At the PET-MAD-S 1.6+D3(BJ) (machine-learned potential) level, trigonal Hf2PtS5Se in P3m1 shows a minimum optical phonon frequency ω_min at the Γ point (imaginary modes negative) of 21.44 cm⁻¹.
At the r2SCAN-L level, cubic PdGa2 in Fm-3m shows an average DOS within approximately ±0.2 eV of the Fermi level of 0.387 states/eV per atom and an average vF of 10.45 10⁵ m/s.
At the SevenNet-l3i5 (machine-learned potential) level, cubic NaLi2Sb in Fm-3m shows a formation energy of -0.58 eV/atom.
According to SCAN, trigonal GaPbIO6 in P312 has a me* of 0.49 m_0.
According to DFT-PBEsol, TiMo3 in P4/mmm has an elastic stiffness coefficient c13 of 157.2 GPa, an elastic stiffness coefficient c33 of 401.6 GPa, an elastic stiffness coefficient c44 of 66.76 GPa, an isotropic Poisson ratio (VRH) of 0.345, a longitudinal wave velocity of the polycrystalline aggregate of 6.163 km s⁻¹ and a shear sound speed (polycrystalline) of 2.999 km s⁻¹.
According to DFT-PBEsol, monoclinic Hf5Zr3S4 in Cm has a longitudinal wave velocity of the polycrystalline aggregate of 4.742 km s⁻¹, a shear sound speed (polycrystalline) of 2.402 km s⁻¹ and a θD from elastic constants of 299.8 K.
According to DFT-PBEsol, InGaAsSb in P-4m2 has a minimum optical phonon frequency ω_min at the Γ point (imaginary modes negative) of 39.61 cm⁻¹.
At the DFT-HSE06 level, SnPbF2Br2 in Pm (remark: doubtful: it includes the strain energy of another functional's geometry) shows an energy relative to the composition-weighted average of SnFBr and PbFBr in their P21/m forms of 0.265 meV per atom.
In the lab, SrZn2 (Imma) shows a volume of 24.28 Å³/atom (diffraction). According to DFT (LDA), SrZn2 in P6/mmm has an atomic volume of 23.0 Å³/atom.
At the DFT-r2SCAN level, rhombohedral La2PTe in R-3m shows an average DOS within approximately ±0.2 eV of the Fermi level of 0.439 states/eV per atom, an average vF of 5.152 10⁵ m/s, a free-carrier plasma energy averaged over all directions of 3.406 eV, an ab-plane unscreened plasma frequency of 3.732 eV, a bare c-axis plasma frequency ωp,c of 2.637 eV and a product of resistivity and electron mean free path, averaged over directions of 23.79 10⁻¹⁶ Ω m².
As measured, unstrained ZnIn2S4 (R3m) has a volume of 22.65 Å³/atom (diffraction). According to r2SCAN+D3(BJ)-ATM, rhombohedral ZnIn2S4 in R3m (+0.5% biaxial strain in the (0001) plane) has an atomic volume of 22.9 Å³/atom.
At the WC level, MgMo2O4 in Fd-3m shows an average DOS within approximately ±0.4 eV of the Fermi level of 0.481 states/eV per atom.
According to GFN1-xTB (tight binding), PbSi7 in Cmm2 has an average DOS within approximately ±0.2 eV of the Fermi level of 0.241 states/eV per atom.
At the DFT (LDA) level, TiAg in Pmma (+2.4% biaxial strain in the (010) plane, other dimensions held) shows a calculated Eg of 0.00 eV.
At the SCAN level, monoclinic Li2ScBiTe4 in P2/m (on the lattice of Li2YBiTe4) shows a calculated Eg of 1.37 eV.
At the DFT (LDA) level, hexagonal NbIrZn in P-6m2 shows an average DOS within approximately ±0.2 eV of the Fermi level of 0.653 states/eV per atom and an average vF of 4.527 10⁵ m/s.
At the DFT-PBEsol level, tetragonal Cu3AlS4 in I-42m (+1.5% uniaxial strain along [001]) shows an atomic volume of 17.5 Å³/atom.
At the optB88-vdW level, tetragonal Zr2ZnGa in P4/mmm (remark: doubtful: it includes the strain energy of another functional's geometry) shows a formation energy of -0.39 eV/atom.
According to OFR2, orthorhombic In4GaAs5 in Imm2 has an atomic volume of 26.9 Å³/atom.
According to DFT-HSE06, rhombohedral Cd2Sc3InO8 in R-3m (remark: doubtful: it includes the strain energy of another functional's geometry) has an energy relative to the composition-weighted average of CdIn2O4 and CdSc2O4 in their Fd-3m forms of 15.39 meV per atom.
According to DFT-r2SCAN, A15 Ta3Au in Pm-3n (-0.5% biaxial strain in the (001) plane) has an average DOS within approximately ±0.2 eV of the Fermi level of 1.386 states/eV per atom, a strain energy per atom of 1.284 meV per atom and an average in-plane stress (tensile positive) of -2.329 GPa.
At the HSE12 level, tetragonal RbMgCsF4 in I4mm (on the lattice of RbMgTlF4) shows a calculated Eg of 9.16 eV.
According to MS-PBEl, cubic VPdSb in F-43m (at 2.5 GPa) has a magnetic moment per atom of 0.68 Bohr magnetons per atom.
At the DFT-PBEsol level, trigonal TiNbSnC in P-3m1 shows an atomic volume of 15.1 Å³/atom.